Computed values

Task: estimate the r²SCAN result for CsBaH3 in Pnma.
Answer: shear modulus 8 GPa and Young's modulus 21 GPa

Task: estimate the r²SCAN result for Ba2PbUO6 in P21/c.
Answer: magnetic moment 0.00 μB/atom

Q: What does a calculation of effective masses (r2SCAN on HSE06's structure, without spin-orbit coupling) give for 9R-silicon carbide in R3m?
A: The holes' distance to the next band at their edge is 0.00 eV.

Q: What does r²SCAN give for Y2Hf2N3F2 in R-3m?
A: The bulk modulus is 91 GPa.

Task: estimate the r²SCAN result for lead sesquioxide in P21/c.
Answer: shear modulus 20 GPa and Young's modulus 49 GPa

Q: What does r²SCAN give for KNbN2 in P212121?
A: The density is 3.59 g/cm³ and the cohesive energy is 5.22 eV/atom.

Q: What does r2SCAN with the RPA's correction give for the neutral point defect Va_{O} in Ba2HfTaO6 in Fm-3m?
A: The energy of a vacancy of O with the RPA's correction is 7.08 eV.

When In2O3 (Ia-3) is measured, the band gap is 2.61 eV.
Task: estimate the HSE result for indium(III) oxide in C2/m.
Answer: computed band gap 2.56 eV

When CuO2 (Fmmm) is measured, the volume is 18.93 Å³/atom (diffraction).
Task: estimate the r2SCAN+rVV10 result for copper peroxide in Pnnm.
Answer: volume 9.1 Å³/atom

Q: What does r²SCAN give for BaRh2Se4 in P21/m?
A: The volume is 25.5 Å³/atom.

Q: What does r2SCAN+rVV10 give for ordered ZnIn0.5Al1.5Se4 in P-4?
A: The volume is 24.5 Å³/atom.

Task: estimate the r²SCAN result for Zr3Ir3SiP2 in Pnma.
Answer: shear modulus 115 GPa and Young's modulus 295 GPa

As measured, ZnS0.2Se0.8 (P63mc) has a band gap of 2.84 eV (nanostructure, UV-vis absorption edge).
Q: What does HSE give for Zn5Se4S in R3m?
A: The computed least direct gap is 2.46 eV.

Task: estimate the r²SCAN result for PbY2WO7 in Cmcm.
Answer: formation energy -2.87 eV/atom

Q: What does HSE give for FrScO2 in P4/nmm?
A: The computed least direct gap is 4.61 eV.

Q: What does r²SCAN give for Nb2Mo2N3 in I4/mmm?
A: The magnetic moment is 0.00 μB/atom.

Q: What does r2SCAN+rVV10 give for ordered Ga0.5Al1.5Te3 in Pm?
A: The formation energy is -0.45 eV/atom.

Q: What does r²SCAN give for Hf4AsN4Te in P-6m2?
A: The shear modulus is 64 GPa and the Young's modulus is 169 GPa.

Task: estimate the r²SCAN result for Cs5Nb12O32 in P2/m.
Answer: density 4.69 g/cm³, energy above competing phases 28 meV/atom, cohesive energy 6.32 eV/atom and states at Fermi level 0.11 per eV per atom

Task: estimate the r²SCAN result for Sc2TiC2 in P-3m1.
Answer: density 3.72 g/cm³, energy above competing phases 30 meV/atom, cohesive energy 6.31 eV/atom and states at Fermi level 0.26 per eV per atom

Task: estimate the r²SCAN result for ScV5C5 in P2/m.
Answer: volume 10.3 Å³/atom

Q: What does r²SCAN give for Al18AsN17 in Fmm2?
A: The bulk modulus is 195 GPa.

Task: estimate the r²SCAN result for the (110) surface of Ti4Re2O in Fd-3m.
Answer: surface energy 2.32 J/m2

In the lab, Sb2O5 (phase not stated) shows a band gap of 3.0 eV (anodic passive film on the metal).
Q: What does GW (G0W0@r2SCAN) give for antimony(V) oxide in C2/c (start: r²SCAN)?
A: The computed band gap is 3.40 eV.